Calculated properties

KNiAs (space group Pnma); r²SCAN; density: 3.80 g/cm³; energy above competing phases: 9 meV/atom; cohesive energy: 3.23 eV/atom; states at Fermi level: 0.48 per eV per atom
SnB2O3F2 (space group P31m), gap: HSE06; the Bethe-Salpeter equation (on r²SCAN's bands, from HSE06's gap); photon energy of the first bright exciton (counted from HSE06's gap): 5.09 eV
Hg3Rh4Hf4 (space group I4mm, no. 107); r²SCAN+rVV10; volume: 18.4 Å³ per atom
In2NaCl3 (space group Cmmm, no. 65); r²SCAN+rVV10; volume: 26.6 Å³ per atom
PrPS (space group Pnma, no. 62); r²SCAN (remark: 4f levels left out); computed band gap: 0.45 eV
cubic calcium metasilicate perovskite; r²SCAN+rVV10; magnetic moment: 0.00 μB per atom
Ba4GeAs4 (space group P-43n, no. 218); HSE; computed band gap: 1.47 eV
CuInSe2 grown at 450 °C (anion share 1, Cu share 0.75) with Li at a doping level of 10^18 cm⁻³; HSE with 33% exact exchange; log10 of the holes per cm³: 18.27; acceptor level: 0.0386 eV; log10 of the compensating charge per cm³: 14.72; supersaturation: -0.538 eV
Pa3Sb4 (space group I-43d); GGA-PBE; density: 10.18 g/cm³; energy above competing phases: -14 meV/atom; cohesive energy: 5.05 eV/atom; states at Fermi level: 2.17 per eV per atom
BAs, doped with 10^18.1 cm⁻³ Be, grown at 900 °C with anion share 1; VASP (PBEsol with hybrid band edges); log10 of the holes per cm³: 17.94; acceptor level: 0.0474 eV; supersaturation: -0.530 eV
Cs2PtF6 (space group P-3m1); r²SCAN; density: 5.66 g/cm³; energy above competing phases: -70 meV/atom; cohesive energy: 3.75 eV/atom
ZnSrH4 (space group I4_1/a, no. 88); r²SCAN; magnetic moment: 0.00 μB per atom
Rh3PbGe2 (space group P21/c); GGA-PBEsol; formation energy: -0.44 eV per atom
Zn-ZIF with F at the 2-position and N at the 4- and 5-positions of the linker; our DFT code (PBE-D3); stiffness under even strain: 9.96 GPa; static permittivity: 1.97; density: 0.933 g/cm³
Pd2MgLa2 (space group P4/mbm, no. 127); r²SCAN; magnetic moment: 0.00 μB per atom
GaAs doped to 10^19.88 cm⁻³ with beryllium, grown at 1000 °C in 10^−1 bar of hydrogen with the anion chemical potential a fraction 0.6 of the way from the anion-poor to the anion-rich limit, and subsequently annealed at 550 °C; HSE (33% exact exchange) defect energies in mass action; log10 of the holes per cm³: 19.88; log10 of the compensating charge per cm³: 16.91; log10 of the solubility per cm³: 20.26; supersaturation: -0.208 eV
Ga6HfDy (space group Fm-3m, no. 225); BEEF-vdW; density: 8.45 g/cm³; states at Fermi level: 0.29 per eV per atom
KLaRuSi (space group P4/nmm); r²SCAN+rVV10; volume: 33.5 Å³ per atom
CuRhO2 (space group P63/mmc); HSE; computed band gap: 2.25 eV; vs experimental value: CuRhO2 (R-3m): optical gap = 1.9 eV (roughly, at an unstated temperature, by diffuse reflectance, on a powder)
cubic (3C) SiC with aluminum doping of 10^19 cm⁻³, annealed at 1200 °C after growth at 1800 °C, an anion share of 0.5 and a hydrogen pressure of 10^−1 bar; our DFT code (r²SCAN) (remark: hydrogen from H2 or its compound with the anion, whichever gives it the lower chemical potential); log10 of the holes per cm³: 18.86; acceptor level: 0.0839 eV; supersaturation: -0.766 eV
InSe: monolayer InSe with 1 F and 2 O added, structure 8cd22e; our DFT code (PBEsol); energy from the start: -0.36 eV
CdPdTe (space group F-43m); GGA-PBE; formation energy: -0.34 eV per atom
(In, Sb)-codoped Si (N_In = 10^18 cm⁻³, N_Sb = 10^19.8 cm⁻³, T_growth = 900 °C); our DFT code (r²SCAN) (remark: in holes, at the solubility limit); log10 of the doping limit per cm³: 7.089
ReNaN2 (space group P6_3/mmc, no. 194); HSE; computed band gap: 0.89 eV
ZnTe doped to 10^19.8 cm⁻³ with phosphorus and grown at 1000 °C with the anion chemical potential a fraction 0.18 of the way from the anion-poor to the anion-rich limit; HSE (33% exact exchange) defect energies in mass action; log10 of the holes per cm³: 19.71; log10 of the compensating charge per cm³: 18.88; log10 of the solubility per cm³: 19.76; supersaturation: 0.0159 eV
CdPd5Se (space group P4/mmm, no. 123), (001)-oriented surface; RPBE; adsorption energy of H by RPBE: -0.62 eV
ZnSe:As (11% ZnTe, [As] = 10^17.3 cm⁻³, growth temperature 800 °C, anion share 0.5); VASP (PBEsol with hybrid band edges) (remark: in holes, at the solubility limit); log10 of the doping limit per cm³: 12.35
Bi3Ba7O2 (space group I4/mmm, no. 139); GGA-PBE; volume: 36.2 Å³ per atom
Cu: the Cu(111) surface with 3 O and 3 H added, structure 6a3cdc; our DFT code (PBEsol); energy from the start: -3.28 eV
Li2BaI4 (space group Pnma); r²SCAN+rVV10; volume: 33.8 Å³ per atom
aluminum oxychloride (AlOCl) (space group Pmmn, no. 59); optB86b-vdW; formation energy: -2.57 eV per atom; vs experimental value: formation enthalpy = -794.8 kJ/mol, or -2.746 eV/atom (powder, 298 K, solution calorimetry)
aluminum selenite (Al2(SeO3)3) (space group P6_3/m, no. 176); HSE; computed band gap: 6.37 eV